DFT results

## ordered Cd0.5Zn0.5S (space group Cm)
DFT (PBEsol) results
computed smallest direct gap: 1.359 eV

## GeF2 (germanium difluoride) (space group Fm-3m)
DFT (PBE) results
computed smallest direct gap: 4.115 eV

## Cs2Tl2Br3Cl3 (space group Fmm2)
HSE06@PBE results
computed smallest direct gap: 1.682 eV

## AgInCl4 (space group C2/m)
HSE06 hybrid DFT results
computed smallest direct gap: 3.332 eV

## S (space group P3121), +1.6% biaxial strain in the (11-20) plane
PBE+D3(BJ) results
computed smallest direct gap: 1.951 eV

## GaAlPAs (space group R3m), under biaxial strain of +1% in the (11-20) plane
GW (G0W0 from PBE) results
computed smallest direct gap: 2.113 eV

## CaMnSe2 (space group I41/amd)
PW91 results
computed smallest direct gap: 1.254 eV

## ZnSn5O6 (space group P4mm)
HSE06@PBE results
remark: doubtful: the k-points may have missed a band edge, or a crossing of bands
computed smallest direct gap: 2.152 eV

## ordered Hf0.5Zr0.5O2 (space group P-4m2), under biaxial strain of -0.5% in the (001) plane
HSE06@PBE results
computed smallest direct gap: 6.388 eV

## InGa2AlO6 (space group R3), (0001)-plane biaxial strain: +1.5%, cell clamped out of plane
HSE06@PBE results
computed smallest direct gap: 3.779 eV

## Hf3Si3N8 (space group R3)
HSE06 hybrid DFT results
computed smallest direct gap: 3.911 eV

## Cd2ZnSe3 (space group P3m1)
HSE06@PBE results
computed smallest direct gap: 1.517 eV
lab value: Cd2ZnSe3 (alloy, P63mc): band gap = 1.99 eV (295 K, photoluminescence)